According to PBE, zircon-type calcium chromate (under biaxial strain of +0.75% in the (001) plane) (remark: doubtful) has a reciprocal of the direction-averaged inverse hole effective mass of 5.182 m0. At the PBE+D3(BJ) level, hexagonal MoSSe in P-6m2 (under biaxial strain of -2% in the (0001) plane) shows an E_strain of 12.50 meV per atom and an average in-plane normal stress (+ tensile, − compressive) of -5.428 GPa. At the SevenNet-l3i5 (machine-learned potential) level, NbIr3 in Pm-3m shows an atomic volume of 15.2 A^3/atom. Experiment gives it a volume of 14.75 Å³/atom (diffraction). At the r²SCAN level, tetragonal nickel oxide in P42/mmc ([100] axis strained uniaxially by -2%) shows an atomic volume of 9.5 A^3/atom. Experimentally, unstrained NiO (Fm-3m) has a volume of 9.08 Å³/atom (diffraction). At the PBE+D3(BJ) level, LiSbF2Br2 in P4mm (remark: doubtful) shows a reciprocal of the direction-averaged inverse hole effective mass of 0.989 m0. According to optB88-vdW, tetragonal PtNiAl2 in P4/mmm (+3.38% shear deformation between [010] and [001]) has a wavenumber of the lowest-lying optical phonon at the Brillouin zone centre (negative if imaginary) of 88.45 1/cm. At the PBEsol level, tetragonal Ba2Mn2OSe2F2 in I4/mmm (ferromagnetic) shows a formation enthalpy of -2.06 eV per atom. According to PET-OMat-S (machine-learned potential), trigonal RuRhCo2 in P3m1 (under biaxial strain of -0.75% in the (0001) plane) has an atomic volume of 12.5 A^3/atom. At the PBE+D3(BJ) level, trigonal VSnSe4 in P3m1 (under biaxial strain of -3% in the (0001) plane) shows an electronic DOS in a window of about ±0.2 eV centered on the Fermi energy of 0.351 states/eV per atom, a spin polarization P close to the Fermi level of 60.58 %, a highest spin magnetic moment among all atomic sites of 1.202 μ_B, an E_strain of 15.55 meV per atom and an average in-plane normal stress (+ tensile, − compressive) of -3.842 GPa. At the PBEsol level, tetragonal In2PAs in P-4m2 ((001) in-plane biaxial strain of +3%, no out-of-plane cell relaxation) shows a theoretical bandgap of 0.00 eV. At the PET-OMat-S (machine-learned potential) level, orthorhombic FeCo2Pt in Pmm2 ([010] axis strained uniaxially by +2.4%) shows an E_strain of 5.686 meV per atom and a uniaxial normal stress (compression negative) of 6.025 GPa. According to PBE, trigonal Pb3C2Ge in P3m1 has an atomic volume of 23.9 A^3/atom. At the PBEsol level, tetragonal Ir5Sn7 in I4mm (under biaxial strain of -4.5% in the (001) plane) shows an electronic DOS in a window of about ±0.4 eV centered on the Fermi energy of 0.324 states/eV per atom. According to PBE, rhombohedral ZrTiGe2 in R-3m ([0001] axis strained uniaxially by +1.6%) has an a-axis length of 3.789 Å, a length of lattice vector c of 18.39 Å, a volumetric mass density of 6.193 g cm⁻³, an average nearest-neighbor distance ⟨d_NN⟩ of 2.642 Å, a shortest Ti nearest-neighbour distance of 2.612 Å and a longest center-to-vertex distance in the Ti coordination polyhedron of 2.612 Å. According to GLLB-SC, monoclinic In2GaP3 in Cm ((001) in-plane biaxial strain of -1.5%, no out-of-plane cell relaxation) has a reciprocal of the direction-averaged inverse hole effective mass of 0.233 m0. According to PBE, rhombohedral BST50 in R3m has a formation enthalpy of -3.14 eV per atom. At the PBE level, B2 CoFe shows an atomic volume of 11.5 A^3/atom. As measured, it has a volume of 11.66 Å³/atom (diffraction). At the PBEsol level, cubic TiPtZn2 in Fm-3m (remark: doubtful) shows an electronic DOS in a window of about ±0.2 eV centered on the Fermi energy of 0.618 states/eV per atom. At the SevenNet-l3i5 (machine-learned potential) level, tetragonal aluminum niobate in I-4m2 shows a VRH shear modulus G of 57.64 GPa, a modulus of elasticity (Hill average) of 155.4 GPa, a C11 of 304.7 GPa, a C12 of 115.9 GPa, a C13 of 124.9 GPa and a C33 of 212.3 GPa. According to MS2, cubic Cs3LaBr6 in Fm-3m has a theoretical smallest direct gap of 4.739 eV. According to PBEsol, orthorhombic Hf3Ta in Pmm2 has an electronic DOS in a window of about ±0.2 eV centered on the Fermi energy of 1.105 states/eV per atom and a Fermi velocity averaged over the Fermi surface of 3.119 10⁵ m/s. According to r²SCAN, rhombohedral ScAl2GaO6 in R3 (+3.38% shear deformation between [1-100] and [0001]) (remark: doubtful) has a reciprocal of the direction-averaged inverse hole effective mass of 3.876 m0. According to PBE, hexagonal close-packed lead (remark: doubtful) has a structural energy difference ΔE relative to the fcc phase of 0.76 meV per atom. According to PBEsol, tetragonal Ba2TaRuO6 in P4/mmm has an electronic DOS in a window of about ±0.2 eV centered on the Fermi energy of 0.335 states/eV per atom, a spin polarization P close to the Fermi level of -19.26 % and a highest spin magnetic moment among all atomic sites of 0.481 μ_B. According to PBEsol, monoclinic Ga4Al2P3As3 in Pm has an a-axis length of 6.800 Å, a b-axis lattice constant of 3.928 Å, a length of lattice vector c of 9.627 Å, a volumetric mass density of 4.200 g cm⁻³, an average nearest-neighbor distance ⟨d_NN⟩ of 2.380 Å and a lattice angle β of the conventional cell of 90.02 °. According to PBEsol, rhombohedral BiIn2GaSe6 in R3 has a reciprocal of the direction-averaged inverse hole effective mass of 0.567 m0. At the TPSS level, rhombohedral Al2AsSb in R3m shows an atomic volume of 26.5 A^3/atom. According to vdW-DF2, monoclinic CoCrGe2 in P21 ([001] axis strained uniaxially by -2%) has a net spin moment of 0.25 μ_B/atom. At the PET-MAD-S 1.6+D3(BJ) (machine-learned potential) level, monoclinic Y6ScAlN8 in C2/m shows an atomic volume of 13.4 A^3/atom. According to PBEsol, monoclinic LiCS2 in P21/c (remark: doubtful: the gap is so narrow that the bands may be crossed or inverted) has a theoretical bandgap of 0.13 eV. At the PBEsol level, hexagonal HfSiC2 in P63mc (50% unlike-species pairs, P3m1 ordering) shows an energy relative to the P3m1 ordering with 25% unlike pairs of 61.68 meV per atom. At the PBE+D3 level, tetragonal BaO2 in I4/mmm shows a wavenumber of the lowest-lying optical phonon at the Brillouin zone centre (negative if imaginary) of 149.0 1/cm.